Benchmark for C18H10I2N2O4 (P21/c)

Volume: calculated: rVV10 11.25 Å³/atom; HSE06+D3(BJ) 11.15 Å³/atom; PET-OMat-S+D3(BJ) (machine-learned potential) 11.37 Å³/atom | experiment: 12.44 Å³/atom (293 K, diffraction)